Calculated properties

K2CdSnS4 in I-42m, at 1.5 GPa
functional: r²SCAN
static permittivity: 8.1

WMnMoAl intermetallic in F-43m
functional: MACE-MPA-0 (machine-learned potential)
shear modulus (Hill average): 78.37 GPa
Young's modulus (Hill average): 206.4 GPa
elastic constant C11: 269.9 GPa
elastic constant C12: 146.6 GPa
elastic constant C44: 91.99 GPa
Poisson's ratio (Hill average): 0.317

Be3 Hg1 S3 Se1 in R3m
functional: B3LYP
calculated band gap: 2.52 eV

Al3 As1 P2 in P-4m2, under 3 GPa pressure
functional: DD-RSH-CAM
calculated band gap: 2.14 eV

ZrTi7C2N2 in Imm2
functional: GGA-PBEsol
volume: 12.9 Å³ per atom

Sr3CaS4 in Pm-3m
functional: SG4
mean electronic relative permittivity: 4.976
long-wavelength refractive index (mean over directions): 2.231
birefringence (extraordinary less ordinary index): 0.000

cadmium mercury zinc sulfide (CdHg<sub>3</sub>ZnS<sub>5</sub>) in R3m, under 0.5 GPa pressure
functional: BEEF-vdW
volume: 25.8 Å³ per atom

Al5 As4 Sb1 in Imm2
functional: r²SCAN+D3(BJ)
volume: 23.8 Å³ per atom

Ge3 O2 Se4 in P1
functional: HSE
energy of formation: -0.62 eV per atom

Ga3 Sb1 Se4 Te2 in Cm
functional: GGA-PBEsol
remark: without LO-TO splitting
top optical phonon: 262 cm⁻¹

BaAl2Se2Te2 in Cccm, +1% uniaxial strain along [100]
functional: GGA-PBEsol
energy relative to the unstrained cell: 0.610 meV/atom
uniaxial stress, positive in tension: 0.625 GPa

Br1 Cl2 Cs1 Sn1 in Cm
functional: GGA-PBEsol
remark: doubtful
static permittivity: 36.8

LaSb2O4Br in P4/mmm
functional: r²SCAN
mean electron mass: 0.27 electron masses

Cd4 S1 Te4 Zn1 in R3m
functional: Stillinger-Weber (force field)
elastic constant C44: 19.79 GPa
Poisson's ratio (Hill average): 0.297
longitudinal speed of sound in a polycrystal: 3.701 km/s
transverse speed of sound in a polycrystal: 1.987 km/s
elastic Debye temperature: 210.6 K

titanium tantalum aluminum carbide (Ti<sub>5</sub>TaAl<sub>2</sub>C<sub>4</sub>) in P3m1
functional: LDA
density of states within about 0.4 eV of the Fermi level: 0.340 states/eV per atom

calcium selenate (CaSeO<sub>4</sub>) in I4<sub>1</sub>/a
functional: PET-OMAD-S (machine-learned potential)
bulk modulus: 83 GPa

calcium lead fluoride (Ca<sub>3</sub>PbF<sub>8</sub>) in Pm-3m, (001) in-plane biaxial strain of -0.8%
functional: GGA-PBEsol
energy relative to the unstrained cell: 0.937 meV/atom
mean in-plane stress, positive in tension: -1.329 GPa

B2 Ga1 In1 P4 in Amm2
functional: AM05
density of states within about 0.2 eV of the Fermi level: 0.017 states/eV per atom

Ge3 Si2 Sn1 in I-4m2
functional: WC
volume: 23.6 Å³ per atom

zinc nickel oxide (Zn<sub>5</sub>NiO<sub>6</sub>) in C2/m
functional: AK13
net moment: 0.17 μB per atom

La<sub>2</sub>PtPb<sub>3</sub> intermetallic in Imm2
functional: PET-OMAD-S (machine-learned potential)
energy of formation: -0.51 eV per atom

Cd3 Pb1 S1 Se3 in Cm
functional: SevenNet-0+D3(BJ) (machine-learned potential)
energy of formation: -0.53 eV per atom

KNaIn2I2Br2 in P2/m
functional: LDA
remark: doubtful: the cell and its end members may not have kept one structure
energy of mixing from KNaIn2I4 and KNaIn2Br4 in the P2/m structure: 11.92 meV/atom

LaPtZn intermetallic in P6<sub>3</sub>/mmc
functional: r²SCAN
density: 9.881 g/cm³
mean distance to the nearest neighbour: 2.789 Å
lattice constant a: 4.448 Å
lattice constant c: 7.835 Å
mean distance from the La site to its 12 nearest neighbours: 3.230 Å

cubic BAs in F-43m, +1.6% uniaxial strain along [110], other dimensions held
functional: GGA-PBEsol
remark: without LO-TO splitting
top optical phonon: 687 cm⁻¹
observed: unstrained BAs (zinc blende, F-43m): highest zone-centre phonon 698 cm⁻¹ (single crystal, 294 K, Raman spectroscopy)

Ag1 S1 Sc1 Se1 in Cm, (010) in-plane biaxial strain of -3%
functional: PBE0
calculated band gap: 2.32 eV

rock-salt barium oxide, (001) in-plane biaxial strain of -0.5%
functional: r²SCAN
energy relative to the unstrained cell: 0.631 meV/atom
mean in-plane stress, positive in tension: -0.750 GPa

Ge3 S4 Sn1 in Pm, (001) in-plane biaxial strain of -2.4%
functional: rVV10
volume: 22.3 Å³ per atom

Al1 As1 In1 P1 in Pmm2, +1.5% axial strain along [001] at fixed cross-section
functional: LDA
calculated band gap: 0.80 eV

Pd<sub>5</sub>Mn intermetallic in Cmmm
functional: r²SCAN+rVV10
density of states within about 0.2 eV of the Fermi level: 0.733 states/eV per atom
spin polarisation near the Fermi level: -24.73 %
largest spin moment on one atom: 4.244 μB

gallium aluminum nitride (Ga<sub>3</sub>AlN<sub>4</sub>) in I-42m, uniaxial [001] strain of -3%
functional: r²SCAN
energy relative to the unstrained cell: 5.541 meV/atom
uniaxial stress, positive in tension: -4.977 GPa

Ba<sub>2</sub>CoGa intermetallic in R3m
functional: PBEsol+DMFT
largest lasting moment of a d shell in the paramagnet: 0.356 μB
largest instantaneous moment of a d shell: 1.449 μB
mass enhancement of the quasiparticles: 1.269